Computed values

Compound; Symmetry; System; observed; Theory; Remark; Result
SbAgSn2In2; P-6m2, #187; -; -; DFT-PBEsol; doubtful: the k-mesh, or the interpolation on it, may be too coarse; average DOS within approximately ±0.2 eV of the Fermi level 0.374 states/eV per atom
D022 VAl3; I4/mmm; +3.6% biaxial strain in the (001) plane; -; PET-MAD-S 1.6 (machine-learned potential); -; volume 15.3 Å3/atom
Al2InPAs2; I-4m2, #119; -; -; GLLB-SC; -; hole effective mass mh* harmonically averaged over directions 0.260 m_e
Sc4YN5; Immm, #71; -; -; DFT-r2SCAN; -; volume 12.1 Å3/atom
NiPdCoFe; Pmmm, #47; -; -; DFT-r2SCAN; -; "average DOS within approximately ±0.2 eV of the Fermi level 0.446 states/eV per atom; mean magnitude of the group velocity on the Fermi surface 4.841 10⁵ m/s; spin polarisation near the Fermi level -36.71 %; largest local magnetic moment (spin contribution) 3.109 μB"
β-gallium(III) oxide; -; +3% strain along [010], no Poisson relaxation; -; DFT-PBEsol; -; "average nearest-neighbour interatomic distance 1.878 angstrom; shortest center-to-vertex distance in the O coordination polyhedron 1.846 angstrom; longest center-to-vertex distance in the O coordination polyhedron 2.126 angstrom"
Zr4HfO10; I4/m, #87; +0.5% isotropic strain within the (100) plane; -; DFT-PBE; -; lowest zone-center optical phonon frequency (negative if imaginary) 95.34 cm⁻¹
TlReS4; I41/amd; -; -; revTPSS; -; hole effective mass mh* harmonically averaged over directions 0.708 m_e
LiZn; Pm-3m; -; -; PET-OMat-S (machine-learned potential); -; formation energy from the elements -0.17 eV atom⁻¹
InAg2Sb; Pmma, #51; -; -; r2SCAN+rVV10; -; calculated E_gap 0.00 eV
NbTiLaKO6; F-43m, #216; uniaxially strained by +0.8% along [111]; -; DFT-PBEsol; -; "average DOS within approximately ±0.2 eV of the Fermi level 0.211 states/eV per atom; E(ε) − E(0) 0.292 meV atom⁻¹; uniaxial stress (tension positive) 1.112 GPa"
CdSnSSe; Pm, #6; -; -; rev-vdW-DF2; -; formation energy from the elements -0.51 eV atom⁻¹
Sn2NiCo; Pmm2, #25; -; -; MACE-MPA-0 (machine-learned potential); doubtful: it relaxed to a cell whose proportions differ from the given one's by over 8%; lowest zone-center optical phonon frequency (negative if imaginary) 70.81 cm⁻¹
Ta2AsP; Imm2, #44; -3% isotropic strain within the (001) plane; -; rSCAN; -; volume 16.0 Å3/atom
Bi2AlGa; P-4m2, #115; in the GaAlSb2 lattice; -; HSEsol+SOC; -; calculated E_gap 0.00 eV
rock-salt ScN; Fm-3m; -; Debye temperature 721 K; DFT-PBEsol; -; "Poisson's ratio (Voigt–Reuss–Hill average) 0.191; longitudinal sound velocity vl (polycrystalline) 9.978 km s⁻¹; transverse sound velocity vt of the polycrystalline aggregate 6.164 km s⁻¹; Debye temperature from elastic constants 905.2 K"
Mg2GeZnS4; P4mm, #99; +3% [100]/[001] shear strain; -; DFT-PBEsol; -; "average DOS within approximately ±0.2 eV of the Fermi level 0.051 states/eV per atom; E(ε) − E(0) 2.107 meV atom⁻¹; tangential stress 1.291 GPa"
beta-gallium(II) sulfide; P63/mmc, #194; starting from the P63/mmc structure; band gap 2.5 eV; HSE06@PBE; -; calculated E_gap 2.33 eV
MoP2 (molybdenum diphosphide); C2/m, #12; +1.12% [010]/[001] shear strain; -; DFT (LDA); -; average DOS within approximately ±0.2 eV of the Fermi level 0.250 states/eV per atom
In3Te4; R-3m, #166; +2.4% isotropic strain within the (0001) plane; unstrained In3Te4 (hR7, R-3m): a = 4.27, c = 40.9 Å; PBE+D3(BJ); -; "a 4.388 angstrom; unit-cell edge length c 38.76 angstrom; ρ_calc 6.589 g/cm^3; average nearest-neighbour interatomic distance 2.977 angstrom; shortest center-to-vertex distance in the In coordination polyhedron 2.915 angstrom; longest center-to-vertex distance in the In coordination polyhedron 3.214 angstrom"
Sn (tin); Ia-3, #206; -; Sn (I41/amd): volume 27.05 Å³/atom (diffraction); PET-OMAD-S (machine-learned potential); -; volume 31.3 Å3/atom
cubic STO; -; -; -; TPSS; doubtful: it includes the strain energy of another functional's geometry; energy per atom referenced to the R3m structure -0.19 meV atom⁻¹
NiCoFeMn; Pmm2, #25; -; -; PET-OMat-S (machine-learned potential); -; formation energy from the elements 0.02 eV atom⁻¹
LaAl2; Fd-3m; on the lattice of CaAl2; -; PET-MAD-S 1.6 (machine-learned potential); without LO-TO splitting; ω_max(Γ) 311 cm⁻¹
rhombohedral BaTiO3; R3m; +2.4% biaxial strain in the (0001) plane; -; DFT-PBE; -; lowest zone-center optical phonon frequency (negative if imaginary) 126.3 cm⁻¹
C2Si5; R3m, #160; -; -; DFT-PBEsol; -; "ρ_calc 2.676 g/cm^3; average nearest-neighbour interatomic distance 2.009 angstrom; a 3.395 angstrom; unit-cell edge length c 61.32 angstrom; average distance from the C site to its 4 nearest neighbors 1.989 angstrom"
Si2GeSn; P-4m2, #115; -0.75% isotropic strain within the (001) plane; -; DFT-HSE06; -; calculated E_gap 0.70 eV
IrRu3; Imm2, #44; +1.6% equibiaxial strain in (100), other strain components zero; -; DFT-PBE; -; "average DOS within approximately ±0.2 eV of the Fermi level 0.891 states/eV per atom; mean magnitude of the group velocity on the Fermi surface 5.492 10⁵ m/s; E(ε) − E(0) 16.37 meV atom⁻¹; average in-plane stress (σxx + σyy)/2 (tensile > 0) 11.65 GPa"
MoHfN; P3m1, #156; -; -; PET-OMAD-S (machine-learned potential); -; incompressibility 229 GPa
3R-MoS2; R3m; +1.6% uniaxial strain along [11-20]; unstrained MoS2 (2H, P63/mmc): hole mass 0.8 m_e (in the basal plane, 20 K, ARPES); r2SCAN+rVV10; -; "hole effective mass mh* harmonically averaged over directions 0.699 m_e; E(ε) − E(0) 2.869 meV atom⁻¹; uniaxial stress (tension positive) 3.209 GPa"
rock-salt gallium nitride; Fm-3m, #225; -; GaN (hexagonal, P63mc): band gap 3.4 eV; DFT-HSE06; -; calculated direct gap Eg,dir 4.115 eV
SnAl2SrO6; R32, #155; -; -; DFT-PBEsol; -; electron effective mass m* 0.25 m_e